Computed values

Experimentally, unstrained CuLaO2 (R-3m) has a volume of 18.10 Å³/atom (diffraction). CuLaO2 (P63/mmc) (+1% biaxial strain in the (0001) plane) was studied in TM, where its volume per atom equals 18.2 Å3/atom. Mg3ZnSe2Te2 (Amm2) was studied in PET-OMAD-S (machine-learned potential), where its shear modulus (VRH average) equals 14.36 GPa, its isotropic Young's modulus in the Voigt–Reuss–Hill (VRH) scheme equals 38.71 GPa, its Hill-averaged Poisson ratio equals 0.348, its isotropic aggregate VP equals 3.912 km s⁻¹, its vt (polycrystal) equals 1.889 km s⁻¹ and its θD from elastic constants equals 207.1 K. Mg5NbO6 (C2/m) was studied in PBEsol, where its volume per atom equals 9.8 Å3/atom. Within r2SCAN, ordered Sn0.5Si0.5O2 (Cmmm) (+3% biaxial strain in the (010) plane, other dimensions held) is found to have a strain energy of 38.99 meV/atom and a half-trace of the in-plane stress tensor (compression negative) of 20.09 GPa. Within PBEsol, OSb2Sr4 (I4mm) (on the lattice of Sr4Bi2O) is found to have a lowest zone-center optical phonon frequency (negative if imaginary) of 65.16 cm-1. Within PBEsol, Ba4GeP (P4/mmm) is found to have a volume per atom of 38.2 Å3/atom. CoFe2 (Fd-3m) was studied in PBEsol (remark: doubtful), where its magnetic moment per atom equals 1.76 μ_B/atom. MoNb (Cmm2) was studied in PBEsol, where its density of states within about 0.2 eV of the Fermi energy equals 0.646 states/eV per atom, its shear modulus (VRH average) equals 80.58 GPa, its isotropic Young's modulus in the Voigt–Reuss–Hill (VRH) scheme equals 216.3 GPa, its orientationally averaged unscreened plasma frequency equals 7.371 eV, its (ρλ)_avg over directions equals 7.232 10⁻¹⁶ Ω m² and its Hill-averaged Poisson ratio equals 0.342. Within LDA, B3Mo (R-3m) is found to have a formation energy per atom of -0.35 eV/atom. Within PET-OMAD-S (machine-learned potential), AsK2Mg2P (P4mm) (1 + 1 superlattice) is found to have a formation energy per atom of -0.67 eV/atom. C5Mo2Si2Ti (R3m) (-2% biaxial strain in the (0001) plane) was studied in PET-OMAD-S (machine-learned potential), where its volume per atom equals 11.4 Å3/atom. Within PBEsol, ScZrMn4 (F-43m) is found to have a density of states within about 0.2 eV of the Fermi energy of 1.231 states/eV per atom, a spin polarization near EF of 41.92 %, a shear modulus (VRH average) of 30.62 GPa, an isotropic Young's modulus in the Voigt–Reuss–Hill (VRH) scheme of 87.26 GPa, a second-order elastic constant C11 of 241.7 GPa and a second-order elastic constant C12 of 169.6 GPa.